Within optB86b-vdW, ZnZr2Ge (space group #123) (remark: doubtful: it includes the strain energy of another functional's geometry) is found to have a heat of formation of -0.41 eV per atom. Within PBEsol+DMFT, Rh3Pd2PtO6 (space group C2/m) is found to have a maximum dynamically screened moment of a d shell in the paramagnetic state of 0.085 μ_B, a largest unscreened (instantaneous) d-shell local moment of 1.031 μ_B and a quasiparticle mass enhancement of 1.135. cesium nitrite (CsNO2) (space group #44) was studied in DFT-LDA, where its lowest zone-center optical phonon frequency (negative if imaginary) equals -54.08 cm-1. ordered Hf0.5Zr0.5SeTe (space group #8) (under biaxial strain of -1.5% in the (100) plane) was studied in rVV10, where its density of states within about 0.2 eV of the Fermi energy equals 0.237 states/eV per atom, its strain energy per atom equals 4.010 meV per atom and its avg. in-plane stress (+ = tension) equals -1.509 GPa. ordered MgMnSn0.5Si0.25Ge0.25 (space group #44) was studied in PET-OMat-S (machine-learned potential), where its polycrystalline shear modulus in the Voigt-Reuss-Hill approximation equals 34.31 GPa, its E_Hill equals 87.59 GPa, its maximum phonon frequency at Γ (simulation cell) equals 311.9 cm-1, its mixing energy relative to Mg4Mn4Si3Ge and Mg4Mn4Sn3Ge in the I4mm structure equals 22.12 meV per atom, its isotropic Poisson ratio (VRH) equals 0.277 and its longitudinal wave velocity of the polycrystalline aggregate equals 4.672 km/s. Within LDA (VWN), AgCu3Ti2 (space group #187) is found to have a density of states within about 0.4 eV of the Fermi energy of 0.728 states/eV per atom. Measurements on unstrained YNbO4 (monoclinic fergusonite, C2/c) find a band gap of 4.55 eV (powder, UV-vis diffuse reflectance). tetragonal yttrium niobate (space group #88) (under uniaxial strain of -0.75% in the [001] direction) was studied in optB86b-vdW, where its calculated direct gap Eg,dir equals 4.031 eV. Within PET-OMat-S (machine-learned potential), CuZn2CoMg2 (space group #12) is found to have a polycrystalline shear modulus in the Voigt-Reuss-Hill approximation of 44.22 GPa, an E_Hill of 113.2 GPa, a maximum phonon frequency at Γ (simulation cell) of 302.6 cm-1, a mixing energy relative to Mg2CoZn3 and Mg2CoCu3 in the R-3m structure of -19.59 meV per atom, an isotropic Poisson ratio (VRH) of 0.280 and a longitudinal wave velocity of the polycrystalline aggregate of 5.078 km/s.